orthorhombic gallium tantalate (GaTaO4) (Cmmm) by HSE → calculated band gap 3.58 eV [experiment: GaTaO4 (P2/c): band gap = 4.61 eV (powder, diffuse reflectance)]
γ-nitrogen (N) by PBEsol+D3 → volume 19.3 Å³ per atom